Simulation summary

HISS gives the (110) surface of PtNi4 in I4/m, #87 (4.0 Å film) a calculated VBM–CBM gap of 0.00 eV.
HSE06 hybrid DFT gives the (010) surface of SrAgCrTe3 in P21/m, #11 (8.4 Å film) a calculated VBM–CBM gap of 0.54 eV.
HSE12 predicts that the (100) surface of Pd3Bi in Pmma (7.0 Å film) has a calculated VBM–CBM gap of 0.00 eV.
r2SCAN meta-GGA gives the (100) surface of MoRuGe4 in P21/m, #11 (18.9 Å film) a calculated VBM–CBM gap of 0.00 eV.
DFT (PBEsol) predicts that the (100) surface of ZrSbSe in Immm, #71 (5.6 Å film) has a calculated VBM–CBM gap of 0.00 eV.
r2SCAN meta-GGA predicts that the (110) surface of TiCu2Al in Fm-3m (8.4 Å film) has a calculated VBM–CBM gap of 0.00 eV.
r2SCAN meta-GGA gives YTi2Ir2 in I4/mmm, #139 a calculated VBM–CBM gap of 0.00 eV.
HSE06 hybrid DFT predicts that the (111) surface of RhNi3 in Pm-3m, #221 (6.2 Å film) has a calculated VBM–CBM gap of 0.00 eV.
HSE06 hybrid DFT gives the (110) surface of SrRhAuGa2 in P4/nmm (4.4 Å film) a calculated VBM–CBM gap of 0.00 eV.
DFT (PBEsol) gives TiW6 in R-3, #148 a calculated VBM–CBM gap of 0.00 eV.
HISS predicts that the (010) surface of NdO2 in C2/m, #12 (4.0 Å film) has a calculated VBM–CBM gap of 4.97 eV.
DFT (PBEsol) gives the (11-20) surface of Sc2SeS in R3m, #160 (10.9 Å film) a calculated VBM–CBM gap of 0.00 eV.
DFT (PBEsol) predicts that the (100) surface of orthorhombic LaTiO3 in Pnma, #62 (5.6 Å film) has a calculated VBM–CBM gap of 0.00 eV. Experimentally, bulk LaTiO3 (Pnma) has a band gap of 0.2 eV (300 K, optical conductivity).
vdW-DF3-opt1 predicts that Ba3HfZr2P6 in C2/m, #12 has a calculated VBM–CBM gap of 0.00 eV.
BEEF-vdW gives a thin film exposing the (010) face of Ag2SnSe3 (about 13 Å thick ({110} on the underlying cubic axes)) a calculated VBM–CBM gap of 0.00 eV.
HSE06 hybrid DFT predicts that the (110) surface of SrAg3Ga2 in C2/m, #12 (8.2 Å film) has a calculated VBM–CBM gap of 0.00 eV.
HSE06 hybrid DFT predicts that the (11-20) surface of In3GaAs4 in P3m1 (4.2 Å film) has a calculated VBM–CBM gap of 2.49 eV. As measured, bulk In0.75Ga0.25As (alloy, F-43m) has a band gap of 0.57 eV (12 K, band-to-band photoluminescence peak).
LMBJ gives Ba3Bi2 in P-3m1, #164 a calculated VBM–CBM gap of 0.59 eV.
r2SCAN meta-GGA predicts that the (101) surface of Zr4ZnSb in P4/mcc (8.6 Å film) has a calculated VBM–CBM gap of 0.00 eV.
HSEsol predicts that the (11-20) surface of InGa4N2As3 in R3m (7.4 Å film) has a calculated VBM–CBM gap of 1.61 eV.
HSE06 hybrid DFT gives the (110) surface of Zr3Pd5 in P4/mmm, #123 (12.2 Å film) a calculated VBM–CBM gap of 0.00 eV.
HSE06+D3(BJ) gives a two-dimensional (2D) nanosheet of Hf2TaSSe5 in Cm, #8 (1 layer) a calculated VBM–CBM gap of 0.00 eV.
PBEsol+SOC predicts that the (10-11) surface of W6Fe7 mu phase (4.0 Å film) has a calculated VBM–CBM gap of 0.00 eV.
HSE06 hybrid DFT gives NbSiSb in P4/nmm, #129 a calculated VBM–CBM gap of 0.00 eV.